Within PET-OMat-S (machine-learned potential), YAgAl (space group Pnma) (remark: without LO-TO splitting) is found to have a top zone-centre optical mode of 273 cm-1.

orthorhombic indium monosulfide was studied in LDA, where its volume equals 22.2 Å³ per atom. Experiment gives it a volume of 23.29 Å³/atom (diffraction).

gallium ferrite (FeGaO₃) (space group P6₃/mmc) (FM configuration) was studied in r2SCAN-L, where its volume equals 10.6 Å³ per atom.

Bi2Te3O10 (space group C2/c) (-1.5% biaxial strain in the (001) plane) was studied in HSE06, where its theoretical electronic band gap equals 3.92 eV.

Within GFN1-xTB (tight binding), Mo1 Nb1 S8 W2 (space group Pmm2) is found to have a bulk modulus B of 58 GPa.

Within vdW-DF-C09, Ir2RhCo4Ni (space group P4/mmm) is found to have a magnetic moment of 0.50 μ_B/atom.

Within HSE06, SrCaTe4 (space group P4/nbm) (+0.8% uniaxial strain along [110]) is found to have a theoretical minimum direct band gap of 1.765 eV, an elastic strain energy of 0.580 meV per atom and a σ_uniaxial (tensile > 0) of 0.735 GPa.

Within WC, Al1 C2 Si1 Zr4 (space group P6̄m2) is found to have an enthalpy of formation of -0.80 eV/atom.

C₄H₂₀Al₄Cl₂P₂O₆ (space group P1̄) was studied in r2SCAN+D3(BJ), where its CBM effective mass equals 1.48 m_e.

Cu4 Pd1 (space group P4₂/m) was studied in v2-sregTM, where its D(E) averaged from about 0.4 eV below to about 0.4 eV above EF equals 0.320 states/eV per atom.

C₁₀H₈N₂S₂ (space group P2₁/c) (external pressure of 1.5 GPa) was studied in HSE06+D3, where its theoretical minimum direct band gap equals 3.842 eV.

Within PET-OMat-S (machine-learned potential), Sc3As2Se (space group P-3m1) (+1% uniaxial strain along [11-20]) is found to have a volume of 20.8 Å³ per atom.

Within LAK, Cl2 O1 Zn2 (space group Fddd) (+1% strain applied along the [001] axis) is found to have a theoretical minimum direct band gap of 3.174 eV.

Within r2SCAN, K2 Li1 P1 (space group Cmcm) is found to have an enthalpy of formation of -0.51 eV/atom.

Li6MoO6 (space group R-3) was studied in LDA, where its directional harmonic mean hole mass ⟨1/mh*⟩⁻¹ equals 2.213 m_e.

thortveitite (scandium disilicate) was studied in LDA (remark: doubtful: it includes the strain energy of another functional's geometry), where its enthalpy of formation equals -3.50 eV/atom.

Cu1 F4 Ge1 (space group C2/c) (with the lattice vectors of MnGeF₄) was studied in HSE06 (remark: doubtful), where its CBM effective mass equals 3.04 m_e.

Within LDA, La2Ni3 (space group Cmce) (+1% uniaxial strain along [001]) is found to have a D(E) averaged from about 0.2 eV below to about 0.2 eV above EF of 0.834 states/eV per atom, an elastic strain energy of 0.257 meV per atom and a σ_uniaxial (tensile > 0) of 0.464 GPa.

Pt4 Ta3 (space group I4/mmm) was studied in rSCAN, where its D(E) averaged from about 0.2 eV below to about 0.2 eV above EF equals 0.453 states/eV per atom.

Within rev-vdW-DF2, TaPtS4 (space group P2/m) (on the lattice of VPtS4) is found to have a D(E) averaged from about 0.2 eV below to about 0.2 eV above EF of 0.577 states/eV per atom.

Within r2SCAN, Mn1 Pb1 Sc1 (space group P4/nmm) (remark: doubtful) is found to have a lowest q = 0 optical phonon frequency ν_opt (minus sign if imaginary) of 58.52 cm-1.

LiSc4Co2 (space group R-3m) was studied in r2SCAN (remark: doubtful: it relaxed to a cell whose proportions differ from the given one's by over 8%), where its bulk modulus B equals 79 GPa.

Within HSE06, Bi1 In2 La1 Se4 (space group P2/m) is found to have a theoretical electronic band gap of 0.34 eV.

GeSn3S6Te2 (space group P3m1) was studied in PET-MAD-S 1.6 (machine-learned potential) (remark: doubtful: it includes the strain energy of another functional's geometry), where its enthalpy of formation equals -0.31 eV/atom.

Within SOGGA, Al5 As2 N3 (space group I4/mmm) is found to have a theoretical electronic band gap of 0.00 eV.

Nb2 Te9 (space group C2/c) was studied in SCAN+rVV10 (remark: doubtful: it includes the strain energy of another functional's geometry), where its enthalpy of formation equals -0.29 eV/atom.

Within PBEsol, rock salt zinc telluride is found to have a volume of 22.6 Å³ per atom. As measured, ZnTe (F-43m) has a volume of 28.22 Å³/atom (diffraction).

H2Ca2O3 (space group P-3m1) was studied in rev-vdW-DF2, where its CBM effective mass equals 0.52 m_e.

Al1 Ga1 S4 Zn1 (space group I4̄) was studied in r2SCAN, where its volume equals 20.9 Å³ per atom.

Cu2 S5 Y2 (space group P4₂/m) was studied in PET-OMat-S (machine-learned potential), where its second-order elastic constant C11 equals 94.45 GPa, its second-order elastic constant C12 equals 62.51 GPa, its second-order elastic constant C13 equals 38.70 GPa, its second-order elastic constant C33 equals 158.6 GPa and its second-order elastic constant C44 equals -15.05 GPa.

Within PBEsol, Co1 Pd1 V6 (space group Pm3̄) is found to have a D(E) averaged from about 0.2 eV below to about 0.2 eV above EF of 1.283 states/eV per atom.

ScIr2Co (space group P4/mmm) was studied in vdW-DF2, where its magnetic moment equals 0.14 μ_B/atom.